Relaxed structures from a DFT study of Ir on Y's site in YOF (R-3m)

They can include metastable forms and reference structures, such as a clean host or a free molecule. Learned potentials proposed many of the starting structures, and made any amorphous part.

A periodic cell (F22IrO22Y21, charge +3, net moment 1 μB), relaxed in HSE06 with forces of up to 0.21 eV/Å left:
66
Lattice="7.5924 -6.5752 0 -7.5924 -2.1917 6.2998 -1.8981 -7.6711 -6.2998" pbc="T T T"
F -0.07 -8.769 -5.561
Y 3.719 -13.116 -4.758
Y -1.893 -9.895 -4.644
Y 1.862 -9.872 -4.502
O 2.032 -14.158 -3.866
O 3.796 -11.128 -3.903
O -0.067 -10.913 -3.853
O -1.967 -7.613 -3.928
O 1.806 -7.626 -3.936
O 5.697 -9.753 -2.371
O -0.015 -13.204 -2.258
O 1.995 -9.863 -2.309
O -1.828 -9.431 -2.178
O -0.322 -6.845 -2.172
Ir -1.924 -7.648 -1.994
O -3.437 -6.782 -1.965
Y -3.941 -11.021 -1.661
Y 3.882 -10.835 -1.681
Y -5.782 -7.784 -1.666
Y 1.976 -7.73 -1.67
Y -0.019 -4.276 -1.697
Y 0.155 -11.01 -1.646
F -1.929 -11.852 -0.865
F 1.741 -5.549 -0.89
F 2.065 -12.121 -0.849
F -5.744 -12.035 -0.661
F -7.595 -8.811 -0.665
F 3.823 -8.76 -0.675
F -0.012 -2.192 -0.7
F -4.055 -8.978 -0.589
F -1.847 -5.151 -0.613
F 0.354 -8.982 -0.54
F -1.844 -7.687 0.064
F -1.903 -14.193 0.604
F 0.032 -11.228 0.693
F -5.777 -7.618 0.698
F 5.732 -7.648 0.669
F 3.673 -4.397 0.667
F 0.119 -4.32 0.732
F -3.835 -11.115 0.818
F 2.053 -7.532 0.767
F -3.813 -4.33 0.764
Y -7.573 -8.747 1.64
Y -1.894 -12.073 1.738
Y -3.834 -8.803 1.716
Y 0.024 -8.744 1.695
Y -1.907 -5.425 1.727
Y 3.812 -8.742 1.77
Y -5.678 -5.493 1.76
Y 1.888 -5.462 1.818
O -1.878 -9.794 2.179
O -3.746 -6.629 2.22
O -0.059 -6.563 2.239
O 1.864 -9.851 2.255
O -7.611 -6.711 2.42
O -1.806 -3.234 2.395
O -3.794 -8.797 3.986
O -0.009 -8.723 3.991
O -5.693 -5.459 3.97
O -1.972 -5.481 4.002
O -3.873 -2.228 3.965
Y -1.885 -9.797 4.479
Y -3.843 -6.604 4.496
Y -0.059 -6.548 4.506
Y -5.742 -3.288 4.511
F -1.951 -7.638 5.596

A periodic cell (F22IrO22Y21, charge +1, net moment 1 μB), relaxed in HSE06 with forces of up to 0.14 eV/Å left:
66
Lattice="7.5924 -6.5752 0 -7.5924 -2.1917 6.2998 -1.8981 -7.6711 -6.2998" pbc="T T T"
F -0.064 -8.758 -5.588
Y 3.772 -13.122 -4.586
Y -1.872 -9.907 -4.563
Y 1.885 -9.854 -4.546
O 3.781 -10.96 -4.043
O 1.973 -14.192 -3.907
O 0.019 -10.949 -3.946
O -2.005 -7.737 -3.913
O 1.822 -7.63 -3.942
O 5.699 -9.789 -2.38
O -0.021 -13.171 -2.28
O -5.726 -9.886 -2.298
O 1.959 -9.872 -2.323
O -1.739 -9.723 -2.203
O -0.379 -6.8 -2.247
O -3.543 -6.495 -2.224
Ir -2.039 -7.756 -1.916
Y 5.693 -7.639 -1.762
Y -3.821 -10.976 -1.726
Y 0.086 -10.952 -1.694
Y 3.862 -10.897 -1.722
Y -5.715 -7.69 -1.708
Y 1.886 -7.729 -1.699
Y -0.055 -4.368 -1.716
F -3.78 -8.748 -0.953
F 1.755 -5.559 -0.858
F 1.963 -12.087 -0.744
F -5.702 -12.049 -0.667
F -1.939 -12.031 -0.713
F -7.579 -8.767 -0.67
F 3.796 -8.764 -0.685
F -0.023 -2.236 -0.681
F 0.323 -8.936 -0.524
F -1.87 -5.081 -0.546
F -1.915 -7.645 0.269
F -1.894 -14.291 0.698
F 0.009 -11.121 0.726
F -3.842 -10.881 0.684
F -5.663 -7.707 0.672
F 5.696 -7.657 0.676
F 3.7 -4.431 0.654
F 2.019 -7.568 0.765
F 0.121 -4.372 0.758
F -3.855 -4.343 0.769
Y -1.893 -12.046 1.719
Y -7.64 -8.799 1.733
Y -3.818 -8.766 1.75
Y 0.012 -8.763 1.715
Y -1.903 -5.467 1.711
Y 3.807 -8.752 1.768
Y -5.69 -5.49 1.763
Y 1.898 -5.477 1.791
O -1.893 -9.8 2.23
O 1.872 -9.852 2.295
O -3.764 -6.602 2.269
O -0.05 -6.598 2.274
O -1.839 -3.267 2.342
O -7.584 -6.684 2.361
O -3.803 -8.783 3.992
O -0.01 -8.76 4.024
O -5.699 -5.478 3.995
O -1.929 -5.474 4.001
Y -3.815 -6.585 4.541
Y -0.033 -6.575 4.543
Y -5.718 -3.294 4.544
F -1.923 -7.644 5.625

A periodic cell (F22IrO22Y21, net moment 2 μB), relaxed in HSE06 with forces of up to 0.22 eV/Å left:
66
Lattice="7.5924 -6.5752 0 -7.5924 -2.1917 6.2998 -1.8981 -7.6711 -6.2998" pbc="T T T"
F -0.028 -8.775 -5.617
Y -1.905 -9.931 -4.656
Y 3.719 -13.11 -4.512
Y 1.887 -9.844 -4.53
O -0.018 -10.966 -3.966
O 3.789 -10.914 -4.027
O -1.902 -7.656 -4
O 1.89 -7.637 -4.009
O -4.011 -6.458 -2.374
O 0.012 -13.163 -2.277
O 1.916 -9.854 -2.264
O -1.913 -9.816 -2.289
O 5.692 -9.827 -2.32
Ir -1.151 -8.109 -2.277
O -0.043 -6.6 -2.29
Y -5.644 -7.681 -1.755
Y 0.077 -11.03 -1.722
Y 3.824 -11.007 -1.732
Y -3.869 -10.941 -1.715
Y 1.993 -7.685 -1.743
Y 5.675 -7.644 -1.747
Y -0.067 -4.352 -1.723
F -5.716 -12.031 -0.679
F -1.899 -12.018 -0.737
F -7.598 -8.782 -0.682
F 3.816 -8.725 -0.676
F 1.863 -5.51 -0.735
F -0.033 -2.195 -0.687
F 1.855 -12.02 -0.627
F -3.974 -8.862 -0.626
F -0.085 -8.75 -0.63
F -1.897 -5.272 -0.602
F -1.901 -14.259 0.684
F -3.798 -10.988 0.699
F -0.04 -10.952 0.699
F 1.847 -7.689 0.652
F -5.741 -7.622 0.693
F 5.738 -7.645 0.707
F -3.851 -4.352 0.729
F 0.064 -4.363 0.694
F 3.746 -4.365 0.703
F -1.926 -7.634 0.877
Y -7.539 -8.726 1.624
Y -1.925 -12.034 1.745
Y 3.772 -8.778 1.734
Y -3.774 -8.728 1.687
Y -1.934 -5.496 1.721
Y -0.058 -8.727 1.764
Y -5.73 -5.452 1.764
Y 1.891 -5.496 1.754
O 3.752 -6.619 2.25
O -1.919 -9.861 2.306
O 1.845 -9.843 2.301
O -7.613 -6.611 2.317
O -3.858 -6.542 2.318
O 0 -6.535 2.324
O -1.869 -3.27 2.3
O -3.796 -8.752 3.991
O -0.031 -8.74 4.023
O -5.744 -5.458 4.03
O -1.937 -5.46 4.011
O -3.83 -2.225 3.965
Y -5.721 -3.271 4.536
Y -3.827 -6.559 4.558
Y -0.034 -6.546 4.562
F -1.94 -7.643 5.612

A periodic cell (F22IrO22Y21, charge -1, net moment 1 μB), relaxed in HSE06 with forces of up to 0.12 eV/Å left:
66
Lattice="7.5924 -6.5752 0 -7.5924 -2.1917 6.2998 -1.8981 -7.6711 -6.2998" pbc="T T T"
F -0.004 -8.786 -5.625
Y -1.885 -9.888 -4.589
Y 3.737 -13.122 -4.51
Y 1.895 -9.847 -4.535
O -1.934 -7.638 -4.074
O 0.025 -10.986 -3.992
O 3.799 -10.916 -4.025
O 1.929 -7.659 -4.028
O -4.03 -6.452 -2.368
O 0.008 -13.161 -2.282
O -1.915 -9.917 -2.318
O 1.927 -9.862 -2.267
O 5.691 -9.828 -2.314
Ir -1.109 -8.13 -2.332
O 0.039 -6.537 -2.316
Y 1.954 -7.678 -1.765
Y 0.051 -10.999 -1.746
Y 3.821 -11.005 -1.734
Y -3.835 -10.927 -1.732
Y -5.658 -7.681 -1.746
Y 5.675 -7.652 -1.742
Y -0.06 -4.372 -1.723
F -5.704 -12.039 -0.687
F -1.89 -12.049 -0.716
F -7.603 -8.786 -0.678
F 3.801 -8.729 -0.685
F 1.901 -5.49 -0.7
F -0.027 -2.185 -0.685
F 1.836 -12.024 -0.623
F -3.978 -8.854 -0.625
F -0.069 -8.75 -0.636
F -1.901 -5.272 -0.598
F -1.898 -14.236 0.675
F -3.78 -10.992 0.683
F -0.042 -10.933 0.695
F 1.849 -7.691 0.653
F 5.699 -7.664 0.687
F -5.748 -7.629 0.709
F -3.867 -4.357 0.715
F 0.061 -4.355 0.706
F 3.783 -4.371 0.692
F -1.923 -7.635 0.883
Y -1.919 -12.038 1.74
Y -7.565 -8.759 1.7
Y 3.771 -8.778 1.729
Y -3.777 -8.729 1.687
Y -1.924 -5.488 1.717
Y 1.898 -5.492 1.747
Y -0.057 -8.728 1.753
Y -5.738 -5.459 1.76
O -1.919 -9.861 2.307
O 1.844 -9.848 2.302
O -7.62 -6.576 2.305
O 3.75 -6.621 2.254
O -3.852 -6.535 2.314
O 0.007 -6.538 2.319
O -1.901 -3.276 2.279
O -3.796 -8.748 3.992
O -0.029 -8.744 4.015
O -5.734 -5.463 4.03
O -1.922 -5.463 4.007
O -3.83 -2.222 3.967
Y -5.719 -3.272 4.544
Y -3.816 -6.56 4.556
Y -0.021 -6.549 4.566
F -1.924 -7.649 5.606

A periodic cell (F22IrO22Y21, charge +4, net moment 2 μB), relaxed in DD-RSH-CAM with forces of up to 0.16 eV/Å left:
66
Lattice="7.5924 -6.5752 0 -7.5924 -2.1917 6.2998 -1.8981 -7.6711 -6.2998" pbc="T T T"
F -0.089 -8.756 -5.564
Y 3.695 -13.099 -4.803
Y 1.85 -9.868 -4.487
O 2.049 -14.16 -3.863
O 3.809 -11.147 -3.892
O -1.935 -7.62 -3.863
O 1.756 -7.618 -3.903
O -0.093 -10.884 -3.817
O 5.704 -9.734 -2.387
O -0.01 -13.214 -2.265
O 2.016 -9.868 -2.3
O -1.888 -9.37 -2.035
Ir -1.893 -7.662 -1.962
O -0.392 -6.834 -2.02
O -3.385 -6.811 -1.946
Y 3.903 -10.811 -1.675
Y -5.792 -7.806 -1.673
Y -0.014 -4.232 -1.704
Y -3.988 -11.053 -1.631
Y 0.213 -11.06 -1.622
Y 2.032 -7.752 -1.643
F 1.707 -5.575 -0.954
F 2.109 -12.15 -0.886
F -1.93 -11.806 -0.895
F -5.767 -12.044 -0.651
F -7.591 -8.814 -0.691
F 3.853 -8.753 -0.665
F -0.005 -2.18 -0.719
F -4.083 -8.991 -0.575
F 0.334 -8.988 -0.557
F -1.844 -5.119 -0.608
F -1.856 -7.672 0.03
F -1.909 -14.212 0.589
F 0.051 -11.273 0.683
F -5.789 -7.616 0.684
F 5.777 -7.624 0.679
F 3.654 -4.405 0.677
F 0.145 -4.309 0.71
F -3.858 -11.122 0.841
F 2.06 -7.526 0.764
F -3.801 -4.323 0.777
Y -7.553 -8.732 1.548
Y 0.007 -2.253 1.572
Y -1.896 -12.071 1.733
Y -3.853 -8.813 1.727
Y 0.037 -8.744 1.694
Y -1.915 -5.406 1.742
Y 3.817 -8.742 1.77
Y -5.667 -5.494 1.754
Y 1.882 -5.464 1.821
O 1.865 -9.852 2.241
O -1.878 -9.784 2.156
O -3.751 -6.637 2.216
O -0.065 -6.549 2.228
O -7.632 -6.759 2.435
O -1.775 -3.21 2.416
O -3.792 -8.809 3.978
O -0.005 -8.715 3.974
O -5.696 -5.454 3.952
O -1.989 -5.481 4.001
O -3.875 -2.239 3.957
Y -1.875 -9.782 4.455
Y -3.853 -6.612 4.485
Y -0.07 -6.548 4.489
Y -5.741 -3.286 4.487
F -1.965 -7.636 5.574

A periodic cell (F22IrO22Y21, charge +3, net moment 1 μB), relaxed in DD-RSH-CAM with forces of up to 0.20 eV/Å left:
66
Lattice="7.5924 -6.5752 0 -7.5924 -2.1917 6.2998 -1.8981 -7.6711 -6.2998" pbc="T T T"
F -0.073 -8.769 -5.549
Y 3.718 -13.117 -4.777
Y -1.889 -9.898 -4.648
Y 1.867 -9.874 -4.502
O 2.041 -14.157 -3.858
O 3.804 -11.141 -3.894
O -1.962 -7.61 -3.93
O 1.805 -7.626 -3.935
O -0.058 -10.918 -3.849
O 5.694 -9.747 -2.373
O -0.018 -13.208 -2.26
O 1.998 -9.861 -2.315
O -1.834 -9.423 -2.194
O -0.328 -6.845 -2.177
Ir -1.915 -7.65 -2.001
O -3.408 -6.801 -1.939
Y -3.948 -11.019 -1.656
Y 3.88 -10.823 -1.675
Y -5.794 -7.792 -1.657
Y 1.977 -7.734 -1.667
Y -0.022 -4.27 -1.692
Y 0.159 -11.01 -1.642
F 2.069 -12.125 -0.873
F -1.933 -11.844 -0.882
F 1.735 -5.552 -0.915
F -5.741 -12.03 -0.66
F -7.591 -8.815 -0.66
F 3.817 -8.759 -0.675
F -0.007 -2.193 -0.701
F -4.087 -8.994 -0.569
F -1.85 -5.119 -0.599
F 0.378 -8.998 -0.529
F -1.816 -7.701 0.022
F -1.905 -14.19 0.6
F 0.033 -11.247 0.685
F -5.788 -7.61 0.699
F 5.736 -7.646 0.671
F 3.675 -4.405 0.669
F 0.128 -4.314 0.736
F -3.832 -11.125 0.831
F 2.057 -7.524 0.773
F -3.82 -4.327 0.771
Y -7.569 -8.745 1.634
Y -1.891 -12.072 1.742
Y -3.842 -8.808 1.721
Y 0.026 -8.742 1.696
Y -1.911 -5.412 1.732
Y 3.804 -8.742 1.77
Y -5.684 -5.492 1.761
Y 1.888 -5.461 1.822
O -1.878 -9.789 2.178
O -3.75 -6.63 2.219
O -0.064 -6.557 2.24
O 1.856 -9.852 2.257
O -7.617 -6.712 2.427
O -1.81 -3.229 2.396
O -3.796 -8.799 3.987
O -0.01 -8.721 3.991
O -5.693 -5.458 3.967
O -1.976 -5.476 4.002
O -3.878 -2.228 3.961
Y -1.885 -9.794 4.476
Y -3.842 -6.604 4.492
Y -0.064 -6.547 4.505
Y -5.743 -3.288 4.51
F -1.952 -7.639 5.591

A periodic cell (F22IrO22Y21, charge +2), relaxed in DD-RSH-CAM with forces of up to 0.28 eV/Å left:
66
Lattice="7.5924 -6.5752 0 -7.5924 -2.1917 6.2998 -1.8981 -7.6711 -6.2998" pbc="T T T"
F -0.042 -8.786 -5.584
Y 3.759 -13.142 -4.657
Y -1.889 -9.884 -4.624
Y 1.883 -9.875 -4.518
O -1.913 -7.647 -3.977
O 1.987 -14.179 -3.895
O 3.794 -11.084 -3.932
O -0.051 -10.919 -3.864
O 1.822 -7.629 -3.942
O 5.692 -9.768 -2.371
O -0.012 -13.194 -2.264
O 1.982 -9.869 -2.317
O -1.893 -9.488 -2.2
O -3.475 -6.757 -2.159
O -0.308 -6.78 -2.186
Ir -1.895 -7.671 -2.011
Y 5.7 -7.618 -1.798
Y -3.909 -10.994 -1.679
Y 0.126 -10.991 -1.656
Y 3.873 -10.889 -1.698
Y -5.734 -7.759 -1.677
Y 1.962 -7.732 -1.682
Y -0.027 -4.302 -1.69
F 1.766 -5.544 -0.88
F 2.03 -12.104 -0.845
F -1.926 -11.887 -0.84
F -5.711 -12.028 -0.675
F -7.57 -8.802 -0.664
F 3.809 -8.782 -0.685
F -0.016 -2.2 -0.697
F -4.098 -8.978 -0.57
F 0.332 -8.971 -0.552
F -1.867 -5.109 -0.586
F -1.883 -7.664 0.105
F -1.885 -14.195 0.628
F 0.026 -11.196 0.699
F 5.715 -7.66 0.685
F -5.773 -7.6 0.71
F 3.681 -4.391 0.684
F 0.126 -4.329 0.736
F -3.818 -11.09 0.812
F 2.027 -7.552 0.754
F -3.839 -4.345 0.774
Y -1.895 -12.063 1.739
Y -7.576 -8.752 1.658
Y -3.829 -8.793 1.711
Y 0.018 -8.746 1.693
Y -1.909 -5.435 1.72
Y 3.797 -8.753 1.755
Y -5.69 -5.492 1.772
Y 1.894 -5.467 1.811
O -1.88 -9.789 2.2
O -3.754 -6.623 2.25
O 1.854 -9.85 2.269
O -0.057 -6.57 2.252
O -7.605 -6.687 2.416
O -1.822 -3.25 2.373
O -3.789 -8.792 3.996
O -0.014 -8.729 4.003
O -5.689 -5.46 3.985
O -1.952 -5.482 4.005
O -3.858 -2.223 3.953
Y -3.822 -6.596 4.526
Y -0.047 -6.552 4.525
Y -5.731 -3.282 4.522
F -1.936 -7.645 5.636

A periodic cell (F22IrO22Y21, charge +1, net moment 1 μB), relaxed in DD-RSH-CAM:
66
Lattice="7.5924 -6.5752 0 -7.5924 -2.1917 6.2998 -1.8981 -7.6711 -6.2998" pbc="T T T"
F -0.067 -8.755 -5.58
Y 3.774 -13.119 -4.587
Y -1.866 -9.908 -4.56
Y 1.886 -9.855 -4.546
O 3.781 -10.956 -4.045
O 1.976 -14.19 -3.9
O 0.026 -10.953 -3.943
O -2.017 -7.744 -3.917
O 1.82 -7.631 -3.934
O 5.7 -9.785 -2.382
O -0.026 -13.173 -2.28
O -5.733 -9.889 -2.304
O 1.961 -9.873 -2.325
O -0.393 -6.811 -2.259
O -1.722 -9.715 -2.209
O -3.527 -6.485 -2.229
Ir -2.04 -7.757 -1.929
Y 5.693 -7.637 -1.76
Y -3.826 -10.977 -1.724
Y 0.088 -10.951 -1.693
Y 3.866 -10.898 -1.724
Y -5.72 -7.693 -1.704
Y 1.892 -7.736 -1.694
Y -0.056 -4.361 -1.714
F -3.792 -8.755 -0.991
F 1.742 -5.566 -0.877
F 1.965 -12.09 -0.75
F -5.703 -12.046 -0.665
F -1.945 -12.026 -0.712
F -7.577 -8.769 -0.666
F 3.794 -8.768 -0.687
F -0.02 -2.237 -0.682
F 0.348 -8.949 -0.511
F -1.865 -5.055 -0.537
F -1.923 -7.647 0.237
F -1.892 -14.293 0.703
F 0.009 -11.132 0.729
F -3.846 -10.873 0.688
F -5.657 -7.71 0.672
F 5.69 -7.658 0.675
F 3.698 -4.437 0.653
F 2.024 -7.563 0.772
F 0.128 -4.367 0.764
F -3.855 -4.342 0.778
Y -1.893 -12.048 1.72
Y -7.644 -8.801 1.736
Y 0.014 -8.763 1.719
Y -1.903 -5.459 1.713
Y -3.822 -8.768 1.759
Y 3.803 -8.753 1.768
Y -5.688 -5.49 1.763
Y 1.898 -5.477 1.797
O -1.892 -9.799 2.231
O 1.866 -9.854 2.297
O -3.763 -6.604 2.271
O -0.054 -6.598 2.276
O -1.838 -3.262 2.348
O -7.581 -6.686 2.367
O -3.8 -8.784 3.995
O -0.011 -8.759 4.026
O -5.696 -5.475 3.993
O -1.931 -5.474 4.001
Y -3.813 -6.584 4.542
Y -0.036 -6.573 4.544
Y -5.718 -3.293 4.543
F -1.922 -7.643 5.625

A periodic cell (F22IrO22Y21, net moment 2 μB), relaxed in DD-RSH-CAM with forces of up to 0.13 eV/Å left:
66
Lattice="7.5924 -6.5752 0 -7.5924 -2.1917 6.2998 -1.8981 -7.6711 -6.2998" pbc="T T T"
F -0.029 -8.774 -5.616
Y -1.904 -9.932 -4.663
Y 3.727 -13.114 -4.512
Y 1.887 -9.843 -4.535
O -0.013 -10.97 -3.968
O 3.789 -10.913 -4.026
O -1.888 -7.664 -3.99
O 1.894 -7.637 -4.01
O -4.047 -6.439 -2.384
O 0.012 -13.165 -2.282
O -1.901 -9.819 -2.303
O 1.911 -9.85 -2.266
O 5.692 -9.828 -2.323
Ir -1.145 -8.112 -2.278
O -0.034 -6.608 -2.3
Y -5.652 -7.684 -1.752
Y 0.077 -11.037 -1.723
Y 3.82 -11.002 -1.729
Y -3.867 -10.941 -1.717
Y 2 -7.679 -1.746
Y 5.681 -7.645 -1.747
Y -0.066 -4.353 -1.724
F -5.713 -12.031 -0.681
F -1.898 -12.019 -0.744
F -7.599 -8.785 -0.68
F 3.816 -8.719 -0.68
F 1.867 -5.511 -0.741
F -0.032 -2.198 -0.687
F 1.846 -12.015 -0.624
F -4 -8.876 -0.616
F -0.097 -8.745 -0.635
F -1.898 -5.244 -0.591
F 1.847 -7.69 0.649
F -1.897 -14.26 0.683
F -3.795 -10.992 0.701
F -0.042 -10.953 0.699
F -5.748 -7.622 0.699
F 5.742 -7.646 0.707
F 0.069 -4.358 0.695
F 3.751 -4.369 0.707
F -3.856 -4.348 0.735
F -1.927 -7.634 0.917
Y -7.539 -8.723 1.621
Y -1.923 -12.036 1.744
Y 3.773 -8.781 1.732
Y -3.774 -8.728 1.69
Y -1.935 -5.495 1.726
Y -0.058 -8.729 1.763
Y -5.731 -5.451 1.765
Y 1.891 -5.497 1.752
O 3.751 -6.622 2.249
O -1.919 -9.866 2.309
O 1.845 -9.841 2.304
O -7.612 -6.611 2.32
O -3.86 -6.541 2.321
O 0.004 -6.535 2.325
O -1.866 -3.27 2.3
O -3.792 -8.752 3.991
O -0.029 -8.739 4.02
O -5.745 -5.456 4.028
O -1.937 -5.462 4.01
O -3.829 -2.227 3.961
Y -5.72 -3.274 4.538
Y -3.826 -6.555 4.557
Y -0.036 -6.548 4.56
F -1.939 -7.643 5.608

A periodic cell (F22IrO22Y21, charge -1, net moment 1 μB), relaxed in DD-RSH-CAM with forces of up to 0.14 eV/Å left:
66
Lattice="7.5924 -6.5752 0 -7.5924 -2.1917 6.2998 -1.8981 -7.6711 -6.2998" pbc="T T T"
F -0.004 -8.785 -5.623
Y -1.892 -9.89 -4.607
Y 3.75 -13.128 -4.507
Y 1.9 -9.85 -4.541
O -1.915 -7.651 -4.067
O 0.024 -10.983 -3.993
O 3.804 -10.916 -4.024
O 1.925 -7.659 -4.028
O -4.062 -6.433 -2.375
O 0.006 -13.16 -2.287
O -1.902 -9.925 -2.342
O 1.921 -9.858 -2.274
O 5.689 -9.831 -2.318
Ir -1.105 -8.132 -2.301
O 0.054 -6.544 -2.338
Y 1.96 -7.677 -1.761
Y 0.053 -11.005 -1.742
Y 3.812 -10.996 -1.732
Y -3.835 -10.93 -1.738
Y -5.666 -7.678 -1.745
Y 5.678 -7.654 -1.743
Y -0.059 -4.371 -1.728
F -5.704 -12.039 -0.689
F -1.89 -12.048 -0.722
F -7.605 -8.79 -0.684
F 3.802 -8.725 -0.688
F 1.903 -5.491 -0.702
F -0.027 -2.184 -0.691
F 1.829 -12.02 -0.617
F -4.003 -8.869 -0.616
F -0.062 -8.757 -0.625
F -1.901 -5.246 -0.589
F -1.897 -14.235 0.67
F -3.777 -10.995 0.683
F -0.045 -10.937 0.701
F 1.853 -7.688 0.658
F 5.699 -7.663 0.684
F -5.752 -7.628 0.714
F -3.87 -4.354 0.72
F 0.064 -4.354 0.705
F 3.789 -4.375 0.696
F -1.924 -7.635 0.927
Y -1.916 -12.038 1.737
Y 3.773 -8.783 1.726
Y -7.57 -8.75 1.685
Y -3.778 -8.731 1.691
Y -1.926 -5.486 1.722
Y 1.901 -5.489 1.745
Y -0.057 -8.732 1.754
Y -5.738 -5.456 1.76
O -1.921 -9.865 2.31
O 1.845 -9.846 2.306
O -7.62 -6.576 2.306
O 3.753 -6.625 2.254
O -3.855 -6.536 2.318
O 0.012 -6.537 2.319
O -1.899 -3.276 2.278
O -3.797 -8.746 3.992
O -0.028 -8.743 4.013
O -5.736 -5.464 4.027
O -1.921 -5.464 4.004
O -3.83 -2.222 3.962
Y -5.718 -3.278 4.544
Y -3.818 -6.553 4.556
Y -0.022 -6.548 4.563
F -1.924 -7.65 5.599

A periodic cell (F22IrO22Y21, charge -2), relaxed in DD-RSH-CAM with forces of up to 0.12 eV/Å left:
66
Lattice="7.5924 -6.5752 0 -7.5924 -2.1917 6.2998 -1.8981 -7.6711 -6.2998" pbc="T T T"
F 0.01 -8.788 -5.644
Y -1.873 -9.872 -4.551
Y 3.765 -13.137 -4.488
Y 1.897 -9.85 -4.537
O -1.911 -7.666 -4.075
O 0.046 -11.006 -4.021
O 3.816 -10.922 -4.023
Ir -0.987 -8.201 -2.359
O -4.085 -6.424 -2.365
O -0.009 -13.155 -2.293
O -1.945 -10.012 -2.329
O 1.948 -9.872 -2.29
O 5.677 -9.817 -2.311
O 0.099 -6.462 -2.323
Y 0.022 -10.949 -1.774
Y 1.89 -7.68 -1.789
Y 3.805 -10.988 -1.73
Y -3.839 -10.925 -1.739
Y -5.69 -7.667 -1.733
Y 5.657 -7.648 -1.735
Y -0.064 -4.366 -1.72
F -5.713 -12.052 -0.69
F -1.89 -12.087 -0.683
F -7.615 -8.782 -0.682
F 3.79 -8.72 -0.677
F 1.923 -5.46 -0.666
F -0.032 -2.171 -0.681
F 1.803 -12.013 -0.611
F -4.034 -8.865 -0.603
F 0.001 -8.78 -0.623
F -1.916 -5.225 -0.574
F -1.905 -14.255 0.687
F -3.773 -10.999 0.675
F -0.062 -10.921 0.713
F 1.851 -7.672 0.673
F 5.682 -7.656 0.688
F -5.763 -7.616 0.729
F -3.896 -4.353 0.716
F 0.049 -4.358 0.723
F 3.818 -4.383 0.697
F -1.922 -7.632 0.921
Y -1.919 -12.035 1.736
Y -7.584 -8.778 1.747
Y 3.76 -8.777 1.726
Y -3.786 -8.722 1.694
Y -1.926 -5.476 1.724
Y 1.902 -5.493 1.744
Y -0.065 -8.728 1.753
Y -5.757 -5.456 1.755
O -5.639 -9.854 2.249
O -1.931 -9.856 2.315
O 1.832 -9.843 2.306
O 3.753 -6.625 2.267
O -7.637 -6.547 2.303
O -3.859 -6.527 2.315
O 0.003 -6.54 2.323
O -1.937 -3.278 2.269
O -3.811 -8.736 3.993
O -0.036 -8.744 4.014
O -5.737 -5.457 4.025
O -1.922 -5.466 4.007
O -3.848 -2.217 3.968
Y -3.824 -6.558 4.559
Y -0.02 -6.543 4.571
Y -5.729 -3.274 4.554
F -1.922 -7.654 5.592

A periodic cell (F22IrO22Y21, charge +4, atomic moments summing to 1.8 μB), relaxed in HSE06 with forces of up to 0.18 eV/Å left:
66
Lattice="7.5924 -6.5752 0 -7.5924 -2.1917 6.2998 -1.8981 -7.6711 -6.2998" pbc="T T T"
F -0.081 -8.759 -5.567
Y 3.699 -13.099 -4.792
Y 1.849 -9.867 -4.493
O 2.043 -14.158 -3.865
O 3.804 -11.136 -3.895
O -1.939 -7.617 -3.882
O 1.758 -7.621 -3.903
O -0.094 -10.888 -3.82
O 5.706 -9.743 -2.385
O -0.01 -13.211 -2.265
O 2.007 -9.871 -2.301
O -1.883 -9.418 -2.057
Ir -1.897 -7.663 -1.968
O -3.428 -6.789 -1.968
O -0.354 -6.816 -2.04
Y 3.898 -10.818 -1.676
Y -5.785 -7.797 -1.674
Y -0.012 -4.238 -1.704
Y -3.979 -11.052 -1.634
Y 0.202 -11.056 -1.623
Y 2.027 -7.749 -1.646
F 2.1 -12.145 -0.865
F -1.926 -11.819 -0.878
F 1.717 -5.567 -0.928
F -5.77 -12.049 -0.655
F -7.595 -8.812 -0.692
F 3.852 -8.754 -0.666
F -0.006 -2.178 -0.716
F -4.059 -8.976 -0.586
F 0.315 -8.976 -0.566
F -1.842 -5.145 -0.614
F -1.862 -7.671 0.06
F -1.909 -14.21 0.593
F 0.048 -11.253 0.693
F -5.78 -7.619 0.69
F 5.77 -7.626 0.679
F 3.654 -4.4 0.677
F 0.135 -4.314 0.714
F -3.858 -11.117 0.831
F 2.056 -7.532 0.765
F -3.799 -4.326 0.772
Y -7.556 -8.736 1.559
Y 0.005 -2.248 1.587
Y -1.898 -12.069 1.728
Y -3.851 -8.815 1.724
Y 0.039 -8.749 1.693
Y -5.663 -5.489 1.75
Y -1.913 -5.411 1.739
Y 3.821 -8.742 1.766
Y 1.881 -5.467 1.816
O 1.873 -9.851 2.244
O -1.878 -9.785 2.156
O -3.745 -6.638 2.216
O -0.066 -6.556 2.227
O -7.629 -6.753 2.43
O -1.778 -3.212 2.416
O -3.793 -8.803 3.978
O -0.007 -8.717 3.976
O -5.696 -5.457 3.95
O -1.982 -5.483 4
O -3.868 -2.234 3.96
Y -1.878 -9.788 4.462
Y -3.852 -6.607 4.492
Y -0.066 -6.547 4.494
Y -5.739 -3.287 4.491
F -1.963 -7.635 5.576
